When ZrSiS (zirconium silicon sulfide) (No. 129) is calculated with SCAN, the bulk modulus is 137 GPa. Measurements on it find a bulk modulus of 141 GPa (tetragonal PbFCl-type, high-pressure synchrotron XRD).
We ran r2SCAN0 on IrAs3 (Im-3) and found that its bulk modulus is 160 GPa. Experiment gives IrAs3 (Im-3) a bulk modulus of 150 GPa (skutterudite).
We ran r2SCAN, Reuss's bound at 300 K on B2 TiCo (No. 221) and found that its bulk modulus is 156 GPa. Experiment gives it a bulk modulus of 154 GPa.
We ran revPBE+D3 on C16 Zr2Ni and found that its bulk modulus is 130 GPa. Experimentally, Zr2Ni (I4/mcm) has a bulk modulus of 119 GPa (CuAl2 (C16) type, extrapolated to 0 K).
We ran vdW-DF2 on hemimorphite (Zn4Si2O7(OH)2·H2O) and found that its bulk modulus is 76 GPa. In the lab, it shows a bulk modulus of 74.2 GPa (hemimorphite, single crystal, 298 K, adiabatic, Hashin-Shtrikman average from single-crystal moduli, Brillouin spectroscopy).
When Mo2BC (Cmcm) is calculated with r2SCANh, the bulk modulus is 347 GPa.
When B4C (boron carbide) (No. 8) is calculated with revPBE+D3, the bulk modulus is 243 GPa. In the lab, B4C (R-3m) shows a bulk modulus of 247 GPa.
We ran PBE+D3 on hexagonal diiron phosphide and found that its bulk modulus is 223 GPa. Experiment gives it a bulk modulus of 165 GPa (powder).
When cubic CsPbCl3 (Pm-3m) is calculated with revPBE+D3, the bulk modulus is 22 GPa. Experimentally, it has a bulk modulus of 20.5 GPa (cubic perovskite, single crystal, 323 K, adiabatic, Hill average from single-crystal elastic constants, ultrasonic pulse).
When ZnCr2O4 (zinc chromite) (No. 227) is calculated with revPBE+D3, the bulk modulus is 181 GPa. Measurements on it find a bulk modulus of 183.1 GPa (spinel).
When Tl2SeO4 (Pnma) is calculated with r2SCANh, Reuss's bound, as under hydrostatic pressure, the bulk modulus is 22 GPa.
When zircon-type cerium vanadate is calculated with B3LYP, Reuss's bound, as under hydrostatic pressure, the bulk modulus is 107 GPa. Experimentally, it has a bulk modulus of 125 GPa (zircon, powder, 300 K, high-pressure synchrotron XRD).